Q: What does MACE-MPA-0 (machine-learned potential) give for a neutral Li vacancy (next to 4 Li and 4 Sn) in Li5Sn2 (space group R-3m) (28-atom cell, Sn-rich)?
A: The formation energy is 0.29 eV.

Q: What does r2SCAN+D3(BJ) give for a 2D slab of rhombohedral ordered In0.5Ga0.5Se (space group R3m) (2 ML)?
A: The calculated smallest direct gap is 1.453 eV.

Q: What does PET-MAD-S 1.6 (machine-learned potential) give for rhombohedral Hg2Zn3S4Se (space group R3m) (remark: without LO-TO splitting)?
A: The highest zone-center phonon is 325 cm-1.

Q: What does r2SCAN+D3(BJ) give for a 2D slab of tetragonal CuInTe2 (space group P-4m2) (thickness 1 layer)?
A: The calculated band gap is 1.15 eV.
When bulk CuInTe2 (I-42d) is measured, the band gap is 0.95 eV.

Q: What does GGA-PBEsol give for Ga on the Sn site (site 1 of 2) in tetragonal Ba2SrSn3O9 (space group P4/mmm) (substitution level 1/6) (remark: doubtful: the moment doesn't fit the electron count, so bands are partly filled on this k-mesh)?
A: The calculated widest gap near the Fermi level is 1.075 eV and the calculated gap between filled and empty levels is 0.000 eV.

Q: What does GGA-PBEsol give for a neutral Nb vacancy in TaNbO5 (space group P2/m) (28-atom cell) (remark: doubtful)?
A: The largest spin moment on one atom is 1.200 μB.

Task: estimate the GGA-PBEsol result for the cubic CsKMnH6(110) surface (space group F-43m) (9.0-Å-thick slab).
Answer: surface energy 0.15 J/m2

Task: estimate the HSE06@PBE result for the (0001) surface of CaMg2Sb2 (space group P-3m1) (7.6 Å film).
Answer: electron affinity 2.14 eV